DFT results

NiZn in Pm$\bar{3}$m, at the lattice parameters of AgZn | MACE-MPA-0 (machine-learned potential) (remark: without LO-TO splitting) | top optical phonon 97 cm⁻¹
TaNb$_{3}$AsP$_{3}$ in Pmm2, -0.75% uniaxial strain parallel to [100] | AM05 (remark: doubtful) | density of states within about 0.2 eV of the Fermi level 0.121 states/eV per atom
LaYCo4P4 in C2/m, -1% biaxial strain in the (001) plane | DFT (PBE) | volume 14 Å³ per atom
Cu$_{3}$Sn in P6$_{3}$/mmc, +3% uniaxial strain parallel to [1$\bar{1}$00] | r²SCAN+D3(BJ)-ATM | volume 14 Å³ per atom [measured: unstrained Cu3Sn (Cmcm): volume 14.29 Å³/atom (293 K, diffraction)]
Y$_{2}$Sc$_{3}$GaN$_{6}$ in Cm | DFT (PBE) | mean electron mass 0.27 electron masses
Cd2Mg2ZnTe5 in R3m | DFT (PBEsol) | mean electron mass 0.10 electron masses
argutite (GeO$_{2}$) | DFT (PBE) | lowest optical phonon at the zone centre (negative if imaginary) 151.4 cm⁻¹
CrMoN$_{2}$ in P$\bar{3}$m1, biaxial ε$_{∥}$ = -1%, (0001) plane | MACE-MPA-0 (machine-learned potential) | volume 9 Å³ per atom
YSc2In3N6 in Imm2 | DFT-LDA (remark: doubtful: it includes the strain energy of another functional's geometry) | energy relative to the P4mm order with 40% unlike pairs -0.636 meV/atom
gamma-CuTi-type TiAg, +1.5% uniaxial strain parallel to [001] | EAM (force field) | energy relative to the unstrained cell 0.558 meV/atom | uniaxial stress, positive in tension 0.662 GPa
D03 Fe$_{3}$Si, at 20 gigapascals | WC | net moment 1.0 μB per atom [measured: Fe3Si (Fm-3m) at ambient pressure: saturation moment per atom 1.2 μB (saturation magnetization)]
GaAlN2 in Cm | DFT (PBEsol) | shortest distance from Ga to another atom 1.931 Å
CaCoGe$_{2}$ in Immm | DFT (PBE) | largest spin moment on one atom 0.000 μB
PdNi3Ge4 in Pm | DFT-LDA | density of states within about 0.2 eV of the Fermi level 0.297 states/eV per atom
Li$_{8}$HfO$_{6}$ in R$\bar{3}$, biaxial ε$_{∥}$ = -0.8%, (0001) plane | DFT (PBEsol) | strain normal to the (0001) plane 0.474 %
Mn$_{7}$SnO$_{12}$ in R$\bar{3}$ | PBE+U | largest spin moment on one atom 4.010 μB
In$_{3}$GaP$_{4}$ in Amm2 | MS2 (remark: doubtful: it includes the strain energy of another functional's geometry) | energy of formation -0.2 eV per atom
Zr2Nb3C2N3 in R3m, at 6 GPa | r2SCAN meta-GGA | density of states within about 0.2 eV of the Fermi level 0.321 states/eV per atom
SiO$_{2}$ in P6$_{3}$22, at 4 gigapascals | Tersoff (force field) (remark: without LO-TO splitting) | top optical phonon 1291 cm⁻¹ [measured: SiO2 (P42/mnm) at ambient pressure: highest zone-centre phonon 966.2 cm⁻¹ (Raman)]
SnBi$_{2}$Te$_{4}$ in I$\bar{4}$m2 | DFT (PBEsol) | energy of formation -0.1 eV per atom [measured: SnBi2Te4 (R-3m): formation enthalpy -170.5 kJ/mol (298 K, EMF)]
PbRuAs$_{2}$ in R3m, at 4 gigapascals | PET-OMAD-S (machine-learned potential) | volume 23 Å³ per atom
WMoS$_{3}$Te in P3m1, biaxial ε$_{∥}$ = -3%, (0001) plane | PBE+D3(BJ) | strain normal to the (0001) plane 1.099 %
MgSe in P63mc, +3.6% shear strain between [11-20] and [1-100] | DFT-LDA | mean electron mass 0.18 electron masses
cubic GaN, +2.25% uniaxial strain parallel to [001] | DFT-LDA | hole mass (harmonic mean over directions) 0.330 m_e [measured: unstrained GaN (hexagonal, P63mc): hole mass 0.6 m_e (298 K)]
NaBiO2 in P4mm | DFT (PBE) | calculated band gap 1.2 eV
Ti$_{3}$NbN$_{4}$ in I4/mmm | DFT (PBE) | volume 10 Å³ per atom
Tl$_{2}$TeCl$_{6}$ in Fm$\bar{3}$m, -2% uniaxial strain parallel to [001] | PET-MAD-S 1.6 (machine-learned potential) (remark: without LO-TO splitting) | top optical phonon 304 cm⁻¹
SnGeTe$_{2}$ in P4/mmm | PET-OMAD-S (machine-learned potential) | shear modulus (Hill average) 25.52 GPa | Young's modulus (Hill average) 65.02 GPa | elastic constant C11 81.34 GPa | elastic constant C12 57.70 GPa | elastic constant C13 4.73 GPa | elastic constant C33 134.7 GPa
CsTlBr$_{3}$ in Pm$\bar{3}$m, +1.5% uniaxial strain parallel to [110] | PET-OMAD-S (machine-learned potential) | volume 38 Å³ per atom
BiGeSbTe4, nanosheet | DFT (PBEsol) (remark: doubtful) | electron affinity 4.4 eV
InGaAlSb3 in P3m1 | PET-MAD-S 1.6+D3(BJ) (machine-learned potential) | bulk modulus 48 GPa
CaBe$_{2}$As$_{2}$ in P$\bar{3}$m1, -1% uniaxial strain parallel to [0001] | r2SCAN meta-GGA | lattice constant a 3.886 Å | lattice constant c 6.731 Å | density 3.923 g/cm³ | mean distance to the nearest neighbour 2.438 Å | shortest distance from Ca to its first shell of neighbours 2.930 Å | longest distance from Ca to its first shell of neighbours 2.930 Å [measured: unstrained CaBe2As2 (P-3m1): a = 3.876 Å (Guinier powder X-ray diffraction)]